orthorhombic Cu3AgMo2Te8 (F222) was studied in r2SCAN+rVV10, where its formation energy equals -0.1 eV atom⁻¹.
Cd4LaGd3Pd8 (Pm-3m) was studied in GGA-PBEsol, where its formation energy equals -0.7 eV atom⁻¹.
Within GGA-PBEsol, orthorhombic Ba3Mg2Cd2Au4 (Imm2) is found to have a formation energy of -0.6 eV atom⁻¹.
HfZrCSi (P4/mmm) was studied in MS-B86bl (remark: doubtful: it includes the strain energy of another functional's geometry), where its formation energy equals -0.4 eV atom⁻¹.
Co3RhSb8 (P1) was studied in r²SCAN, where its formation energy equals -0.2 eV atom⁻¹.
Within r2SCAN-L, tetragonal SrPt4Ga2 (P42/mnm) (remark: doubtful: it includes the strain energy of another functional's geometry) is found to have a formation energy of -0.8 eV atom⁻¹.
Within rev-vdW-DF2, tetragonal Cu4Ni (I4/m) (remark: doubtful: it includes the strain energy of another functional's geometry) is found to have a formation energy of 0.0 eV atom⁻¹.
Within LDA, orthorhombic SiSe2 (remark: doubtful: it includes the strain energy of another functional's geometry) is found to have a formation energy of -0.4 eV atom⁻¹. In experiments on SiSe2 (Ibam), the formation enthalpy is -180 kJ/mol, or -0.61 eV/atom (298 K, thermochemical tables).
SrLaBiZrO6 (R3) was studied in SevenNet-l3i5 (machine-learned potential), where its formation energy equals -2.7 eV atom⁻¹.
Within HSE06, tetragonal Nb2MoZn (P4/mmm) (remark: doubtful: it includes the strain energy of another functional's geometry) is found to have a formation energy of -0.1 eV atom⁻¹.
Within PET-MAD-S 1.6 (machine-learned potential), HfZr2Se3Te3 (Cm) (remark: doubtful: it includes the strain energy of another functional's geometry) is found to have a formation energy of -1.3 eV atom⁻¹.
monoclinic MoNiB2 (P21/m) was studied in HSE06 (remark: doubtful: it includes the strain energy of another functional's geometry), where its formation energy equals -0.4 eV atom⁻¹.
rhombohedral Ba2AgSi (R3m) was studied in BEEF-vdW (remark: doubtful: it includes the strain energy of another functional's geometry), where its formation energy equals -0.3 eV atom⁻¹.
tetragonal Pd2CuAl (I4/mmm) was studied in GGA-PBEsol, where its formation energy equals -0.6 eV atom⁻¹.
Within LDA, Ni3Ge (I4/mmm) (remark: doubtful: it includes the strain energy of another functional's geometry) is found to have a formation energy of -0.3 eV atom⁻¹. Experimentally, Ni3Ge (Pm-3m) has a formation enthalpy of -117 kJ/mol.
Within GGA-PBEsol, monoclinic ZrTi3MoC4 (Cm) is found to have a formation energy of -0.7 eV atom⁻¹.
Within r2SCAN+SOC, Sr2Ir2CuSi3 (Amm2) (remark: doubtful: it includes the strain energy of another functional's geometry) is found to have a formation energy of -0.7 eV atom⁻¹.
Ba3Ni2RuIr3As6 (F222) was studied in GGA-PBEsol, where its formation energy equals -0.6 eV atom⁻¹.
Within MACE-MPA-0 (machine-learned potential), tetragonal LiCd2GaSe4 (I-42m) is found to have a formation energy of -0.8 eV atom⁻¹.
Within TM, monoclinic Sn2Ge3S2Se3 (Cm) (remark: doubtful: it includes the strain energy of another functional's geometry) is found to have a formation energy of -0.3 eV atom⁻¹.
rhombohedral Pb3SnS3Se (R3m) was studied in GGA-PBEsol, where its formation energy equals -0.5 eV atom⁻¹.
Within vdW-DF-cx, monoclinic Ta2CSeS (P2/m) (remark: doubtful: it includes the strain energy of another functional's geometry) is found to have a formation energy of -1.0 eV atom⁻¹.
tetragonal NaAlSe2 (I-42d) was studied in PET-OMat-S (machine-learned potential), where its formation energy equals -1.0 eV atom⁻¹.
monoclinic Sc6SiSe5 (C2/m) was studied in TM (remark: doubtful: it includes the strain energy of another functional's geometry), where its formation energy equals -1.6 eV atom⁻¹.
Within PET-MAD-S 1.6+D3(BJ) (machine-learned potential), monoclinic W4S6TeSe (Pm) is found to have a formation energy of -0.8 eV atom⁻¹.
monoclinic Mg6Y3ScCo4 (Cm) was studied in GGA-PBEsol, where its formation energy equals -0.1 eV atom⁻¹.
CuAu3Li16 (I4/m) was studied in WC (remark: doubtful: it includes the strain energy of another functional's geometry), where its formation energy equals -0.2 eV atom⁻¹.
Within r²SCAN, orthorhombic CuNi5In2 (Amm2) is found to have a formation energy of -0.1 eV atom⁻¹.
Within HSE06, AgIn5 (Cmmm) (remark: doubtful: it includes the strain energy of another functional's geometry) is found to have a formation energy of 0.0 eV atom⁻¹.
Within mBEEF, triclinic In3TeSeS2 (P-1) (remark: doubtful: it includes the strain energy of another functional's geometry) is found to have a formation energy of -0.4 eV atom⁻¹.
Within HSE06, rhombohedral Ti2PdN (R-3m) (remark: doubtful: it includes the strain energy of another functional's geometry) is found to have a formation energy of -1.3 eV atom⁻¹.
monoclinic Y6BSe3S2 (C2/m) was studied in rev-vdW-DF2 (remark: doubtful: it includes the strain energy of another functional's geometry), where its formation energy equals -1.8 eV atom⁻¹.